DFT results

Within r2SCAN+rVV10, the (11-20) surface of SnSiF6 (space group R-3) is found to have a γ$_{surf}$ of 0.34 J/m².
the palladium lead antimonide Pd$_{5}$PbSb (space group I4/mmm, No. 139) was studied in LDA, where its magnetic moment per atom equals 0.00 μ_B/atom.
Within r²SCAN, the (101) surface of Tl2Ba3O6 (space group I4/mmm) is found to have a work function of 4.16 eV.
Within r²SCAN, AgZr$_{6}$P$_{3}$S$_{6}$ (space group P$\bar{3}$1m, No. 162) is found to have a modulus of rigidity of 20 GPa and an E-modulus of 54 GPa.
Within r2SCAN (on a learned potential's structures, which DFT didn't relax again where its forces were small, with any size correction from that potential's own relaxations), the yttrium hafnium oxide Y$_{2}$HfO$_{5}$ (space group Cmcm, No. 63) (ion: H, by: interstitial, directions: 1) is found to have an interstitial H migration barrier along the lowest-energy path of 0.47 eV.
Within r2SCAN+rVV10, Nowotny–Juza lithium zinc nitride is found to have a modulus of rigidity of 97 GPa and an E-modulus of 234 GPa.
Within r²SCAN, Li4Ca4Si2S5 (space group R-3m) is found to have a volumetric mass density of 2.29 g cm⁻³, a signed distance to the hull of all other phases (positive above) of 18 meV atom⁻¹, a cohesive energy per atom of 4.24 eV atom⁻¹ and a N(E$_{F}$) of 0.07 per eV per atom.
Within r2SCAN+rVV10, K$_{9}$Sc$_{6}$Sb$_{7}$Se$_{24}$ (space group C2/m, No. 12) is found to have a magnetic moment per atom of 0.00 μ_B/atom.
the thallium rhenium oxide Tl$_{2}$ReO$_{5}$ (space group P321, No. 150) was studied in HSE, where its computed smallest direct band-gap energy E$_{g}$,dir equals 3.75 eV.
the cesium yttrium silicide CsY$_{6}$Si$_{8}$ (space group Immm, No. 71) was studied in r²SCAN, where its ΔE$_{f}$ equals -0.67 eV atom⁻¹.
the barium tantalum oxide Ba$_{5}$Ta$_{4}$O$_{14}$ (space group Cmmm, No. 65) was studied in r²SCAN, where its volumetric mass density equals 7.71 g cm⁻³, its signed distance to the hull of all other phases (positive above) equals 89 meV atom⁻¹, its cohesive energy per atom equals 6.71 eV atom⁻¹ and its N(E$_{F}$) equals 0.24 per eV per atom.
ScTaO$_{4}$ (scandium orthotantalate) (space group P2$_{1}$/c, No. 14) was studied in r²SCAN, where its B$_{0}$ equals 205 GPa.
Within r2SCAN+rVV10, GdIn$_{17}$As$_{6}$Se$_{36}$ (space group P1, No. 1) is found to have a modulus of rigidity of 14 GPa and an E-modulus of 37 GPa.
the barium gallium telluride BaGa$_{2}$Te$_{4}$ (space group I422, No. 97) was studied in r2SCAN+rVV10, where its volumetric mass density equals 5.37 g cm⁻³, its signed distance to the hull of all other phases (positive above) equals 7 meV atom⁻¹ and its cohesive energy per atom equals 3.54 eV atom⁻¹.
Within r²SCAN, Na2Li9Ti19WB48 (space group P6/mmm) is found to have a volumetric mass density of 3.57 g cm⁻³, a signed distance to the hull of all other phases (positive above) of 7 meV atom⁻¹, a cohesive energy per atom of 6.06 eV atom⁻¹ and a N(E$_{F}$) of 0.12 per eV per atom.
Within HSE, the potassium mercury telluride K$_{2}$HgTe (space group Fm$\bar{3}$m, No. 225) is found to have a computed bandgap energy of 2.38 eV.
Rb3W2O8 (space group C2/c) was studied in r²SCAN, where its computed bandgap energy equals 1.63 eV.
Within HSE, YZnAsO (space group P4/nmm) is found to have a computed smallest direct band-gap energy E$_{g}$,dir of 1.81 eV and a computed E$_{g}$ (with SOC) of 1.71 eV. As measured, YZnAsO (P4/nmm) has a band gap of 1.9 eV (optical).
Within r²SCAN, Co15IrPt56 (space group C2/m) is found to have a magnetic moment per atom of 0.66 μ_B/atom.
Within the study of doping limits (r2SCAN, against HSE06's band edges), the zinc tungsten nitride Zn$_{3}$WN$_{4}$ (space group Pmn2$_{1}$, No. 31) is found to have a p-type doping limit relative to the valence band maximum of 0.94 eV, an n-type doping limit below the CBM of 0.49 eV and a lower of the n-type and p-type doping limits of 0.49 eV.
Within r²SCAN, Cu3Ta2O8 (space group P-1) is found to have a modulus of rigidity of 57 GPa and an E-modulus of 149 GPa.
CsVTeO$_{6}$ (space group Ima2, No. 46) (ion: Cu, by: interstitial, directions: 1) was studied in r2SCAN (on a learned potential's structures, which DFT didn't relax again where its forces were small, with any size correction from that potential's own relaxations), where its interstitial Cu migration barrier along the lowest-energy path equals 0.22 eV.
Al$_{2}$Ge$_{2}$O$_{7}$ (space group C2/c, No. 15) was studied in r²SCAN, where its ΔE$_{f}$ equals -2.48 eV atom⁻¹.
the calcium magnesium telluride CaMgTe$_{2}$ (space group I$\bar{4}$2d, No. 122) was studied in HSE, where its computed smallest direct band-gap energy E$_{g}$,dir equals 3.53 eV, its computed E$_{g}$ (with SOC) equals 3.29 eV, its volumetric mass density equals 3.42 g cm⁻³ and its signed distance to the hull of all other phases (positive above) equals 144 meV atom⁻¹.
SrCe6O12 (space group R-3) was studied in r²SCAN, where its weighted surface energy of the Wulff shape equals 0.78 J/m², its fractional area of the dominant set of symmetry-equivalent faces on the Wulff polyhedron equals 64 %, its particle flatness (Wulff model) equals 1, its elongation ratio of the Wulff shape equals 1.01, its sphericity (Wulff construction) equals 0.88 and its formation energy ΔE$_{f}$ for a 5 nm crystallite equals -3.534 eV atom⁻¹.
Within r2SCAN+U, Cs$_{4}$Fe$_{5}$Ge$_{4}$Si$_{3}$O$_{24}$ (space group P$\bar{1}$, No. 2) (remark: the magnetic order is undecided) is found to have a magnetic moment per atom of 0.15 μ_B/atom.
a TlBi$_{5}$B$_{10}$O$_{24}$(100) slab (space group P2$_{1}$, No. 4) was studied in r2SCAN+rVV10, where its depth of the valence band maximum below the vacuum level in semilocal DFT equals 8.26 eV and its electron affinity at the semilocal level equals 5.77 eV.
Zn2SbN3 (space group Imm2) was studied in r2SCAN+rVV10, where its modulus of rigidity equals 68 GPa and its E-modulus equals 179 GPa.
the calcium aluminum thorium oxide CaAl$_{2}$ThO$_{6}$ (space group Pmc2$_{1}$, No. 26) was studied in r²SCAN, where its average volume per atom equals 10.6 A^3/atom.
The point defect H_i in monoclinic Cl6 Mg2 Ru1 (space group No. 12) was studied in the study of a defect (r2SCAN+rVV10, against HSE06's band edges), where its defect formation energy E$_{f}$ (E$_{F}$ at midgap, most favorable chemical potentials) equals 1.93 eV.
Within r2SCAN+D4, Si4ON4H2 (space group Cmc21) is found to have a ΔE$_{f}$ of -1.27 eV atom⁻¹.
a Rb$_{32}$AcTi$_{7}$O$_{31}$F(011) slab (space group P1, No. 1) was studied in r²SCAN (remark: perhaps lowered by a distortion), where its γ$_{surf}$ equals 0.39 J/m².